{"formula": "Cr3MnO8", "sg": "Cm", "xc": "PBEsol", "max. atomic spin moment ms [μ_B]": 2.608}
{"formula": "USn3", "sg": "Pm-3m", "xc": "r2SCAN", "remark": "not the ground state; doubtful", "max. atomic spin moment ms [μ_B]": 2.463, "Poisson's ratio (Hill)": 0.288, "vL (polycrystal) [km s⁻¹]": 3.244, "polycrystalline transverse sound velocity [km s⁻¹]": 1.772, "elastic Debye temperature θD [K]": 199.6, "experiment": "Debye temperature = 195 K (Cu3Au type, calorimetric)"}
{"formula": "titanium manganese telluride TiMnTe₄", "sg": "P-3m1", "xc": "HSE06", "max. atomic spin moment ms [μ_B]": 3.896}
{"formula": "chromium molybdenum nitride CrMoN₂", "sg": "P4/mmm", "case": "under 3 GPa pressure", "xc": "HSE03", "remark": "doubtful: the run may have ended in a false, metastable or unconverged electronic or spin state", "max. atomic spin moment ms [μ_B]": 2.758}
{"formula": "CsTiI3", "sg": "P63/mmc", "xc": "HSE06", "max. atomic spin moment ms [μ_B]": 1.546}
{"formula": "UGa", "sg": "Cmmm", "case": "started as Cmmm", "xc": "LDA", "remark": "doubtful", "max. atomic spin moment ms [μ_B]": 0.806}
{"formula": "CsRb2MnO4", "sg": "I-4", "case": "on the lattice of CsRb2ReO4", "xc": "r2SCAN", "max. atomic spin moment ms [μ_B]": 1.699}
{"formula": "TiNi₇ intermetallic", "sg": "P-6m2", "xc": "PBEsol+SOC", "max. atomic spin moment ms [μ_B]": 0.280, "largest absolute orbital contribution to an atom's magnetic moment [μ_B]": 0.028}
{"formula": "Mn₆Te₅S", "sg": "R3", "case": "-0.8% [11-20] uniaxial strain", "xc": "PBEsol", "max. atomic spin moment ms [μ_B]": 3.711, "E_strain [meV atom⁻¹]": 0.245, "tension-positive uniaxial stress [GPa]": -0.492}
{"formula": "Cs₂VCl₅Br", "sg": "I4mm", "xc": "HSE06", "max. atomic spin moment ms [μ_B]": 1.182}
{"formula": "zirconium titanium vanadium sulfide ZrTiVS₆", "sg": "Cm", "xc": "HSE06+D3(BJ)", "max. atomic spin moment ms [μ_B]": 1.036}
{"formula": "calcium chromium sulfide CaCr₂S₄", "sg": "P2/m", "case": "↑↑↓", "xc": "r2SCAN", "max. atomic spin moment ms [μ_B]": 2.843, "energy relative to the ferromagnetically initialized state [meV per Cr atom]": -0.380}
{"formula": "trirutile-type NiTa₂O₆", "xc": "PBE0", "max. atomic spin moment ms [μ_B]": 1.735, "experiment": "ordered moment = 1.93 μB (tri-rutile, for Ni, 2 K, neutron powder diffraction)"}
{"formula": "Pu₂SOF₂", "sg": "P-4m2", "xc": "HSE12s", "max. atomic spin moment ms [μ_B]": 4.541}
{"formula": "BaEuCu2Se2F2", "sg": "P4mm", "case": "+2% biaxial strain in the (001) plane, other dimensions held", "xc": "r2SCAN", "max. atomic spin moment ms [μ_B]": 6.574}
{"formula": "C₁₀H₂₄Cu₂N₄O₈", "sg": "P-1", "case": "under 2 GPa pressure", "xc": "LDA", "remark": "not the ground state", "max. atomic spin moment ms [μ_B]": 0.000}
{"formula": "Ca2ScRuO6", "sg": "C2/m", "xc": "v2-sregTM", "max. atomic spin moment ms [μ_B]": 1.980}
{"formula": "monoclinic NiWO₄", "xc": "WC", "max. atomic spin moment ms [μ_B]": 1.530, "experiment": "ordered moment = 2.25 μB (single crystal, for Ni, single-crystal neutron diffraction)"}
{"formula": "C₆H₁₆CoN₁₀O₈", "sg": "P-1", "case": "+2.4% (001) biaxial strain", "xc": "rVV10", "max. atomic spin moment ms [μ_B]": 2.600, "E_strain [meV atom⁻¹]": 1.159, "half-trace of the in-plane stress tensor (compression negative) [GPa]": 0.852}
{"formula": "CrTiSiC3", "sg": "P3m1", "xc": "HSE06", "max. atomic spin moment ms [μ_B]": 2.112}
{"formula": "rubidium silver chromium iodide Rb₂AgCrI₆", "sg": "P-3m1", "case": "magnetic moments reversed on every other (10-10) plane", "xc": "PBEsol", "max. atomic spin moment ms [μ_B]": 2.999, "energy relative to the FM-initialized state [meV per Cr atom]": -4.15}
{"formula": "barium ytterbium nickel oxide BaYb₂NiO₅", "sg": "Immm", "case": "+0.75% [001] uniaxial strain", "xc": "HSE06", "remark": "4f moments left out", "max. atomic spin moment ms [μ_B]": 1.701, "E_strain [meV atom⁻¹]": 0.472, "tension-positive uniaxial stress [GPa]": 1.548}
{"formula": "barium copper nickel fluoride BaCuNiF₆", "sg": "C2", "xc": "HSE06", "max. atomic spin moment ms [μ_B]": 1.790, "median photon energy of the optical transitions [eV]": 17.32}
{"formula": "MnIn2SnO6", "sg": "R3", "case": "+3% biaxial strain in the (10-10) plane, other dimensions held", "xc": "HSE06", "max. atomic spin moment ms [μ_B]": 4.601}
{"formula": "Ta2VSnSe8", "sg": "P3m1", "case": "-3% uniaxial strain along [11-20]", "xc": "HSE06", "max. atomic spin moment ms [μ_B]": 1.745}
{"formula": "MgFeC2O6", "sg": "R-3", "xc": "HSE06", "max. atomic spin moment ms [μ_B]": 3.708}
{"formula": "ruthenium titanium oxide RuTi₂O₆", "sg": "P312", "case": "+1.5% (0001) biaxial strain", "xc": "HSE03", "max. atomic spin moment ms [μ_B]": 1.457}
{"formula": "Ba2MnB2O6", "sg": "C2/m", "case": "spins alternating (110) planes", "xc": "DD-RSH-CAM", "max. atomic spin moment ms [μ_B]": 4.685}
{"formula": "AcCuF6", "sg": "R-3m", "xc": "PBEsol", "remark": "not the ground state", "max. atomic spin moment ms [μ_B]": 1.070}
{"formula": "manganese iron silicide MnFeSi", "sg": "Cm", "xc": "PBEsol", "max. atomic spin moment ms [μ_B]": 2.101}
{"formula": "CrP₂Se₆", "sg": "R3", "xc": "sX-LDA", "max. atomic spin moment ms [μ_B]": 3.605}
{"formula": "lead manganese zinc fluoride PbMnZnF₆", "sg": "P312", "xc": "HSE06", "max. atomic spin moment ms [μ_B]": 4.644}